When SnSi3C4 [P3m1, trigonal] ((0001) biaxial strain, ε = -3%) is calculated with PET-OMAD-S (machine-learned potential), the volume is 11.1 Å³/atom.
We ran PBE on CrRe7Ge14 [Cm, monoclinic] and found that its net magnetic moment μ is 0.04 μ_B/atom.
We ran PBEsol on FeNi [R-3m, rhombohedral] and found that its volume is 10.8 Å³/atom. When FeNi (P4/mmm) is measured, the volume is 11.49 Å³/atom (diffraction).
When GeSb2Te4 [I-4m2, tetragonal] (under an applied pressure of 0.5 GPa) is calculated with MACE-MPA-0 (machine-learned potential), the volume is 31.7 Å³/atom.